Simulation summary

Sr2Mn2SbAs3 [Imm2] was studied in r²SCAN+rVV10, where its maximum on-site magnetic moment equals 3.92 μ_B and its energetic preference for ferromagnetism over the lowest-lying alternative ordering equals -450.1 meV per magnetic atom.

Within r²SCAN+U, orthorhombic sodium ferrate(V) [Pmn2_1] is found to have a maximum on-site magnetic moment of 2.40 μ_B, a magnetization of 0.00 T and an energetic preference for ferromagnetism over the lowest-lying alternative ordering of -12 meV per magnetic atom.

Within r²SCAN+rVV10, tetragonal Rb2OsO4 [I4/mmm] (remark: the magnetic order is undecided) is found to have a maximum on-site magnetic moment of 0.45 μ_B, a magnetization of 0.14 T, a magnitude of the spin polarization at the Fermi level of 75 % and an energetic preference for ferromagnetism over the lowest-lying alternative ordering of 0.0 meV per magnetic atom.

Within r²SCAN+rVV10, orthorhombic Sr2Ni2GeP [Pnma] (remark: the magnetic order is undecided) is found to have a maximum on-site magnetic moment of 0.21 μ_B, a magnetization of 0.05 T and a magnitude of the spin polarization at the Fermi level of 27 %.

Within GGA-PBE, tetragonal FeCo2P [I-4] is found to have a maximum on-site magnetic moment of 2.31 μ_B, a magnetization of 0.99 T, a magnitude of the spin polarization at the Fermi level of 35 % and an energetic preference for ferromagnetism over the lowest-lying alternative ordering of 71 meV per magnetic atom.

orthorhombic HfMnP [Pnma] was studied in r²SCAN, where its maximum on-site magnetic moment equals 2.35 μ_B, its magnetization equals 0.56 T, its magnitude of the spin polarization at the Fermi level equals 48 % and its energetic preference for ferromagnetism over the lowest-lying alternative ordering equals 14 meV per magnetic atom. Experiment gives HfMnP (Pnma) a saturation moment per atom of 0.6667 μB (orthorhombic TiNiSi-type, 2 K, magnetometry).

Within r²SCAN+rVV10, rhombohedral Li2MnSe2 [R-3m] is found to have a maximum on-site magnetic moment of 4.19 μ_B, a magnetization of 0.00 T and an energetic preference for ferromagnetism over the lowest-lying alternative ordering of -211.9 meV per magnetic atom.

orthorhombic MgTiNi2H6 [Amm2] was studied in r²SCAN (remark: the magnetic order is undecided), where its maximum on-site magnetic moment equals 0.28 μ_B, its magnetization equals 0.11 T, its magnitude of the spin polarization at the Fermi level equals 24 % and its energetic preference for ferromagnetism over the lowest-lying alternative ordering equals 3 meV per magnetic atom.